First-principles data

formula  symmetry  experiment  functional  result
tetragonal Rh2RuCo  P4/mmm, #123  -  DFT (r2SCAN)  energy of formation 0.05 eV per atom
monoclinic Ni4Ti2ZrP4  Pm, #6  -  DFT (r2SCAN)  plasma frequency 1.08 eV; rms Fermi velocity 1.84 ×10⁵ m/s; resistivity times mean free path 87.2 ×10⁻¹⁶ Ω m²; lowest plasma frequency 0.90 eV; highest plasma frequency 1.23 eV; resistivity times mean free path along best axis 71.1 ×10⁻¹⁶ Ω m²
SrZnBr4  I41/a  -  r2SCAN+rVV10  mean electron mass 0.35 electron masses
LaAuSb2  P4/nmm  -  r2SCAN+rVV10  energy of formation -0.87 eV per atom
trigonal MnLiK2Cl6  P-3m1, #164  -  r2SCAN+U+rVV10  energy of formation -1.83 eV per atom
triclinic C3H9Cl2N5  P-1, #2  -  r2SCAN+rVV10  energy of formation -0.28 eV per atom
hexagonal Nb3TaTe8  P-6m2, #187  -  r2SCAN+rVV10  magnetisation 0.004 T; spin polarisation at Fermi level -5 %
rhombohedral NpLa3Cs4S8  R-3m, #166  -  r2SCAN+rVV10  electrons per atom (filled shells, Cs 5p) 6.0; band centre from the valence band top (filled shells, Cs 5p) -9.27 eV; electrons per atom (filled shells, La 5d) 1.7; electrons per atom (filled shells, La 4f) 0.2; band centre from the valence band top (filled shells, La 4f) -2.15 eV; electrons per atom (filled shells, Np 6d) 1.9
tetragonal Ga3ZnPd4La2  P-4m2, #115  -  DFT (r2SCAN)  interband ε2 (3 eV) 8.0; interband ε2 (5 eV) 5.9
AgCu5F12  P-1  -  DFT (r2SCAN)  distance to the next valence band of its spin 0.02 eV
triclinic C7H12ClO6P  P-1, #2  -  hybrid DFT (HSE06)  calculated least direct gap 5.34 eV; calculated band gap with spin-orbit coupling 5.30 eV
monoclinic CsTi3O19P5  Cm, #8  -  DFT (r2SCAN)  elastic constant (C44) 34.7 GPa; elastic constant (C55) 35.2 GPa; elastic constant (C66) 42.0 GPa; elastic constant (C15) 17.8 GPa; elastic constant (C25) 10.0 GPa; elastic constant (C35) -10.1 GPa
tetragonal Sn3PtRh4La2  P-4m2, #115  -  DFT (r2SCAN)  absorption of a small sphere in water (400 to 700 nm) 19 μm²/μm³; absorption of a small sphere in water (700 to 1350 nm) 5.4 μm²/μm³
tetragonal ZnPt6Co  P4/mmm, #123  -  DFT (r2SCAN)  interband ε2 (0.5 eV) 43; interband ε2 (0.75 eV) 54; interband ε2 (1 eV) 60; interband ε2 (1.25 eV) 44; interband ε2 (1.5 eV) 43; interband ε2 (2 eV) 27
tetragonal GaNiFe2  P4/mmm, #123  GaNiFe2 (Fm-3m): volume = 12.07 Å³/atom (diffraction)  DFT (r2SCAN)  volume 11.9 Å³ per atom
tetragonal AlPt6Hf  P4/mmm, #123  -  DFT (r2SCAN)  resistivity times mean free path along worst axis 18.3 ×10⁻¹⁶ Ω m²
Ga2O3  R-3  Ga2O3 (C2/m): cohesive energy = 4.94 eV per atom (heats of formation); Ga2O3 (α (corundum), R-3c): density = 6.4762 g/cm³ (297 K, X-ray density)  DFT (r2SCAN)  energy above hull 88 meV/atom; cohesive energy 4.84 eV/atom; density 6.17 g/cm³
rhombohedral TaAgO3  R-3c, #167  -  DFT (r2SCAN)  bulk modulus 194 GPa
NiBiSb  Pmn21  -  DFT (r2SCAN)  resistivity times mean free path along worst axis 16.7 ×10⁻¹⁶ Ω m²
tetragonal CuIr2YB  P4/mmm, #123  -  DFT (r2SCAN)  states at the Fermi level 0.15 per eV per atom
orthorhombic KHCO2  Cmcm, #63  -  DFT (r2SCAN)  quadrupole coupling size (H) 0.170 MHz; highest NQR line (H) 0.128 MHz; field gradient Vzz (C) 4.20 ×10²¹ V/m²; field gradient's asymmetry (C) 0.35; field gradient Vzz (O) -13.4 ×10²¹ V/m²; field gradient's asymmetry (O) 0.34
tetragonal Tl2SeF  P4/nmm, #129  -  r2SCAN+rVV10  energy of formation -1.07 eV per atom
trigonal NpTlLiF6  P-31c, #163  -  DFT (r2SCAN)  sizes of spin moments (with spin-orbit coupling, Np) 2.44 μB
Rh6IrPd  P4/mmm  -  DFT (r2SCAN)  reflectance (450 nm) 77 %; reflectance (550 nm) 81 %; reflectance (633 nm) 82 %; reflectance (650 nm) 82 %